| Formula | Space group | Case | Functional | Remark | Result | lab value |
|---|---|---|---|---|---|---|
| Cr₃Pb₂As₂O₂ | I4̄m2 | -3% biaxial strain in the (001) plane | r2SCAN meta-GGA | doubtful: it relaxed to a cell whose proportions differ from the given one's by over 8% | density of states within about 0.2 eV of the Fermi level 0.415 states/eV per atom; spin polarisation near the Fermi level 42.73 %; largest spin moment on one atom 3.398 μB; energy relative to the unstrained cell 13.20 meV/atom; mean in-plane stress, positive in tension -3.964 GPa | - |
| N | P6₃/mmc | +2% biaxial strain in the (0001) plane | TASK | doubtful: the differences between the cells may be largely numerical noise or rounding | electron effective mass 2.48 m_e | - |
| LaHI2 | P63/mmc | - | vdW-DF | doubtful | electron effective mass 2.90 m_e | - |
| HfSi3O8 | C2/m | - | AM05 | - | hole mass (harmonic mean over directions) 1.540 m_e | - |
| PtLi₂Cl₆ | Fm3̄m | - | DD-RSH-CAM | - | calculated band gap 4.4 eV | - |
| Sr₂NI | R3̄m | - | HSE06 hybrid DFT | - | volume 27 Å³/atom | volume 26.83 Å³/atom (diffraction) |
| LaDyNi4Ga2 | P-6m2 | - | r2SCAN meta-GGA | - | formation energy -0.4 eV/atom | - |
| WMoSSe3 | Pm | -1.6% uniaxial strain along [010] | rev-vdW-DF2 | - | hole mass (harmonic mean over directions) 0.974 m_e; energy relative to the unstrained cell 3.175 meV/atom; uniaxial stress, positive in tension -3.153 GPa | - |
| MgCd3SSe3 | P3m1 | -4.5% biaxial strain in the (0001) plane | HSE06 hybrid DFT | - | lattice constant a 4.079 Å; lattice constant c 14.44 Å; density 5.032 g/cm³; mean distance to the nearest neighbour 2.552 Å; shortest distance from S to its first shell of neighbours 2.525 Å; longest distance from S to its first shell of neighbours 2.532 Å | - |
| Bi₄CuPd₃Sr₂ | P4̄m2 | - | r2SCAN meta-GGA | - | lattice constant a 4.781 Å; lattice constant c 11.11 Å; density 9.114 g/cm³; mean distance to the nearest neighbour 2.906 Å; shortest distance from Pd to its first shell of neighbours 2.713 Å; longest distance from Pd to its first shell of neighbours 2.800 Å | - |
| InScCu₂S₄ | P222₁ | - | r2SCAN meta-GGA | - | calculated band gap 1.2 eV | - |
| Al₂AgLiSe₄ | I4̄2m | - | HSE06 hybrid DFT | - | calculated band gap 2.6 eV | - |
| SrBa₂P₂O₈ | R3̄m | - | HSE06 hybrid DFT | - | calculated band gap 7.2 eV | - |
| Mo2PtNiSi2 | F-43m | - | r2SCAN meta-GGA | - | magnetic moment 0.4 μB/atom | - |
| Pd₃Ni₂Co | R32 | - | DFT (PBEsol) | - | lattice constant a 4.600 Å; lattice constant c 12.54 Å; density 10.74 g/cm³; mean distance to the nearest neighbour 2.590 Å | - |
| BiHgBaCs | F4̄3m | on the lattice of RbBaHgBi | TM | - | electron effective mass 0.16 m_e | - |
| Sn₃SeTe₂ | C2/c | -1.6% biaxial strain in the (001) plane | PET-OMAD-S (machine-learned potential) | - | volume 29 Å³/atom | - |
| Cs4Tl4Te4SeS | P-1 | -1.5% biaxial strain in the (001) plane | HSE06 hybrid DFT | - | calculated band gap 0.0 eV | - |
| gupeiite (Fe₃Si) | - | +1.2% uniaxial strain along [001] | LDA (VWN) | - | magnetic moment 1.1 μB/atom | unstrained Fe3Si (D0_3, Fm-3m): saturation moment per atom 1.15 μB (polycrystal, 300 K, MPMS magnetometry) |
| AlMn₂B₂ MAB phase | Cmmm | +2.4% biaxial strain in the (001) plane | TASK | - | magnetic moment 1.0 μB/atom | - |
| SbPTe₂S₄ | P1 | on the lattice of AsPTe2S4 | DFT (PBEsol) | - | hole mass (harmonic mean over directions) 0.612 m_e | - |
| MoWO₆ | R3m | -1.5% biaxial strain in the (0001) plane, other dimensions held | vdW-DF-C09 | - | calculated band gap 1.9 eV | - |
| GaAl4N2P3 | I-4m2 | +0.5% uniaxial strain along [001] | DFT (PBEsol) | - | calculated band gap 0.0 eV | - |
| Au₂LaSi₂ | P4/nmm | - | PET-OMat-S (machine-learned potential) | - | formation energy -0.7 eV/atom | - |
| Ag5Cu3 | P2/m | +0.8% biaxial strain in the (001) plane | DFT-LDA | - | density of states within about 0.2 eV of the Fermi level 0.312 states/eV per atom | - |
| AlIrFe₆ | R3̄m | - | PBEsol+SOC | - | magnetic moment 1.9 μB/atom | - |
| Zn₂AgZr | Fm3̄m | - | HSE06 hybrid DFT | doubtful: it includes the strain energy of another functional's geometry | formation energy -0.2 eV/atom | - |
| MnGeO₂ | Cmc2₁ | +1% biaxial strain in the (010) plane | SCAN+rVV10 | - | largest spin moment on one atom 4.385 μB | - |
| AlCuW | Imma | - | EAM (force field) | - | shear modulus (Hill average) 59.33 GPa; Young's modulus (Hill average) 159.6 GPa; Poisson's ratio (Hill average) 0.345; longitudinal speed of sound in a polycrystal 4.907 km/s; transverse speed of sound in a polycrystal 2.389 km/s; elastic Debye temperature 326.9 K | - |
| SrBaNaO₆At | F4̄3m | - | r2SCAN meta-GGA | - | calculated smallest direct gap 1.659 eV | - |
| Cu3Au-type Pt₃Mn | - | - | DFT (PBEsol) | - | formation energy -0.3 eV/atom | - |
| CuSc₃O | Cmcm | +1% uniaxial strain along [100] | DFT (PBEsol) | - | density of states within about 0.2 eV of the Fermi level 0.875 states/eV per atom; energy relative to the unstrained cell 0.670 meV/atom; uniaxial stress, positive in tension 1.437 GPa | - |